Computed values

compound & space group & functional & mean atomic volume [Å³ per atom] & measured \\
\hline
monoclinic LiH$_2$AsO$_4$ & #5 & r2SCAN+D4 & 10.4 & LiH2AsO4 (Pna21): volume 11.31 Å³/atom (diffraction) \\
hexagonal Hf$_5$Sb$_4$ & #193 & DFT-r2SCAN & 21.6 & - \\
hexagonal Zr$_6$Sn$_3$C$_4$ & #194 & DFT-r2SCAN & 17.1 & - \\
C51O & R3 & DFT-HSE06 & 5.6 & - \\
monoclinic Cs$_2$RbBi$_2$Ta$_3$O$_{12}$ & #8 & r2SCAN+rVV10 & 19.8 & - \\
Ti4Au4N3 & R-3m & DFT-r2SCAN & 13.1 & - \\
La3CuAl2O9 & P-3c1 & DFT-r2SCAN & 11.2 & - \\
tetragonal NbIn & #129 & r2SCAN+rVV10 & 21.6 & - \\
tetragonal BiPaO$_4$ & #141 & DFT-r2SCAN & 13.7 & - \\
orthorhombic LaYCu$_4$ & #71 & DFT-r2SCAN & 19.4 & - \\
monoclinic Mg$_{16}$Cd$_7$SnSe$_8$S$_{16}$ & #6 & HSEsol & 24.3 & - \\
NbAu3 & I4/mmm & DFT-r2SCAN & 17.4 & - \\